lithium hydride (LiH) in Fm-3m by r²SCAN+D3 => electronic permittivity 3.95 [experimental value: electronic permittivity 3.6 (NaCl type, infrared reflectivity oscillator fit)]
layered perovskite strontium pyroniobate in Cmc21 by LDA => electronic permittivity 4.88
6H-Ba3ZnSb2O9 by HSE06+D3 => electronic permittivity 3.77
BaNd2ZnO5 in I4/mcm by r²SCANh => electronic permittivity 4.21
NaCl-type lithium iodide by r²SCAN+D3 => electronic permittivity 3.89 [experimental value: electronic permittivity 3.8 (tabulated)]
columbite manganese(II) niobate, at the r2SCAN-D3 optimized geometry by HSE06 (remark: on the structure from r²SCAN+D3) => electronic permittivity 4.96
perovskite potassium trifluorozincate by HSE06+D3 => electronic permittivity 2.19 [experimental value: electronic permittivity 2.34 (cubic perovskite)]
Li2TiGeO5 in P4/nmm by r²SCAN+D3 => electronic permittivity 3.52